r2SCAN gives intermetallic TiNi<sub>6</sub>Ga [#123] a calculated band gap of 0.00 eV. AM05 gives intermetallic LaFe<sub>2</sub>Pb [#194] a calculated band gap of 0.00 eV. HSE06 predicts that Cu3CS4 [I-42m] (-0.5% uniaxial strain along [001]) has a calculated band gap of 0.00 eV. LDA predicts that HgZn4SSe4 [R3m] has a calculated band gap of 0.20 eV. evGW@r²SCAN gives Li<sub>2</sub>AuTaSe<sub>2</sub>S<sub>2</sub> [#42] (on the lattice of Li2AgTaSe2S2) a calculated band gap of 1.79 eV. mBJ predicts that ordered In<sub>0.2</sub>Ga<sub>0.8</sub>P [#8] (on the lattice of InGa4As5) has a calculated band gap of 1.63 eV. r²SCAN+rVV10 gives SiH<sub>4</sub> [#15] a calculated band gap of 6.35 eV. LAK predicts that intermetallic Ru<sub>3</sub>Cu<sub>2</sub>Al<sub>5</sub> [#10] has a calculated band gap of 0.00 eV. RS-DDH predicts that C<sub>13</sub>H<sub>12</sub>N<sub>2</sub>O<sub>2</sub> [#2] (+0.8% biaxial strain in the (001) plane) has a calculated band gap of 5.35 eV. PBEsol gives In<sub>4</sub>Al<sub>2</sub>P<sub>5</sub>As [#156] (-0.8% biaxial strain in the (0001) plane) a calculated band gap of 0.71 eV. PBEsol+D3(BJ) predicts that Li<sub>2</sub>HgSiS<sub>3</sub>Se [#8] (Cm order with 67% unlike pairs) has a calculated band gap of 1.54 eV. HSE06 predicts that Na<sub>3</sub>PuO<sub>4</sub> (sodium plutonium oxide) [#69] (+2.4% biaxial strain in the (001) plane) (remark: doubtful) has a calculated band gap of 0.00 eV. HSE06 predicts that SnHfS3Te [P3m1] (on the lattice of SnPtS3Te) has a calculated band gap of 0.00 eV. B3LYP predicts that C<sub>14</sub>H<sub>12</sub>Cl<sub>6</sub>Si<sub>2</sub> [#2] has a calculated band gap of 5.57 eV. B3PW91 predicts that HfTi<sub>3</sub>Si<sub>2</sub>C<sub>6</sub> [#156] has a calculated band gap of 1.78 eV. optB88-vdW predicts that HfSnS<sub>4</sub> (hafnium tin sulfide) [#10] (on the lattice of SnPtS4) has a calculated band gap of 0.00 eV. WC gives HfTaV<sub>2</sub>O<sub>6</sub> (hafnium tantalum vanadium oxide) [#146] (remark: not the ground state) a calculated band gap of 0.00 eV. PBEsol predicts that Ga<sub>3</sub>AsTe<sub>3</sub> [#160] (at 3 GPa) has a calculated band gap of 0.00 eV. GW (G₀W₀@r²SCAN) gives GaAl<sub>4</sub>AsSb<sub>4</sub> [#44] a calculated band gap of 1.56 eV. PBEsol predicts that RbTiPO5 [Pna21] (at 10 GPa) has a calculated band gap of 3.35 eV. As measured, RbTiPO5 (Pna21) at ambient pressure has an optical gap of 3.35 eV (along b, polarized transmission). DD-RSH-CAM predicts that C6H11Cl3O2 [P21/c] (at 2 GPa) has a calculated band gap of 9.57 eV. OFR2 gives Rb<sub>2</sub>MgF<sub>2</sub>I<sub>2</sub> [#139] a calculated band gap of 3.73 eV. LAK predicts that Ni [#223] has a calculated band gap of 0.00 eV. Experiment gives Ni (Fm-3m) a band gap of 0 eV (a metal, no gap). vdW-DF3-opt2 gives Au<sub>2</sub>TaSe (gold tantalum selenide) [#166] a calculated band gap of 0.00 eV.